First-principles data

* TaSnAsO6 (space group P312): SOGGA (remark: without LO-TO splitting) highest optical phonon frequency at Γ 764 cm^-1
* BiSbNb2O8 (space group Cm): MGGAC (remark: doubtful) hole effective mass mh* harmonically averaged over directions 2.606 mₑ
* Zn3Cd2Se3TeS (space group Cm): DFT-r2SCAN formation enthalpy -0.75 eV per atom
* MgNbTi2 (space group P4/mmm): PET-OMat-S (machine-learned potential) elastic tensor component C44 44.41 GPa, Poisson's ratio (Voigt–Reuss–Hill average) 0.338, longitudinal wave velocity of the polycrystalline aggregate 4.634 km/s, shear sound speed (polycrystalline) 2.290 km/s, θD from elastic constants 287.9 K
* In2Ga2Se3Te (space group Cm): rVV10 wavenumber of the lowest-lying optical phonon at the Brillouin zone centre (negative if imaginary) 40.73 cm^-1
* FeCrW2 (space group Fm-3m), with the lattice vectors of Ta2CrFe: DFT-HSE06 calculated E_gap 0.00 eV
* PdPtSi4 (space group P4/mmm), at 10 gigapascals: HISS calculated E_gap 0.00 eV
* Mn4Ni3Co (space group Im-3m): PBEsol+DMFT largest screened d-shell local moment in the paramagnetic phase 3.573 μ_B, largest equal-time local magnetic moment of any d shell 3.720 μ_B
* CuAu-type CuInS2: r²SCAN+D3(BJ) average volume per atom 20.9 Å3/atom; vs experiment: CuInS2 (I-42d): volume 21.22 Å³/atom (diffraction)
* RbHS (space group Cmc21), at 3 gigapascals: RPA@r²SCAN ΔH relative to Cmcm 19.99 meV per atom
* InAgSiSe4 (space group I-4): WC hole effective mass mh* harmonically averaged over directions 0.346 mₑ
* MoHfS2Te2 (space group P3m1): DFT (LDA) formation enthalpy -0.82 eV per atom
* Ru2HfZr (space group Fm-3m): MACE-MPA-0 (machine-learned potential) average volume per atom 17.3 Å3/atom
* Pt7Co (space group Fm-3m): DFT-PBEsol GH 89.50 GPa, Young's modulus (Voigt–Reuss–Hill average) 242.4 GPa, elastic tensor component C11 367.8 GPa, elastic tensor component C12 231.4 GPa, elastic tensor component C44 107.4 GPa, maximum site-projected spin moment 2.108 μ_B
* L12 SnNi3 (space group Pm-3m): HSE12 density of states N(E) averaged over approximately EF ± 0.2 eV 0.284 states/eV per atom, average Fermi velocity 3.120 10⁵ m/s
* Sn2SrBaTe4 (space group P2/m): DFT-PBEsol CBM effective mass 0.19 mₑ
* GeSi5 (space group Imm2): HSE12s calculated E_gap 1.08 eV
* FrPtCl5F (space group Cm): optB88-vdW (remark: doubtful: it includes the strain energy of another functional's geometry) ΔH_mix relative to FrPtF6 (R-3m) and FrPtCl6 (R-3m) -9.832 meV per atom
* MnP-type PtGe (space group Pnma): DFT (LDA) density of states N(E) averaged over approximately EF ± 0.2 eV 0.257 states/eV per atom
* GaIn3P3Sb (space group R3m), uniaxially strained by +1.5% along [1-100]: PET-OMat-S (machine-learned potential) (remark: without LO-TO splitting) highest optical phonon frequency at Γ 331 cm^-1
* SnHfGe2O8 (space group Imm2): DFT-r2SCAN hole effective mass mh* harmonically averaged over directions 1.590 mₑ
* HfMoCo4 (space group F-43m): SevenNet-l3i5 (machine-learned potential) formation enthalpy -0.24 eV per atom
* Al3GaSb3As (space group R3m): DFT-PBEsol θD from elastic constants 290.2 K
* Zn3HgSe2Te2 (space group P3m1), uniaxially strained by +1.5% along [11-20]: r²SCAN+rVV10 (remark: doubtful: the gap is so narrow that the bands may be crossed or inverted) calculated minimum vertical band gap 0.044 eV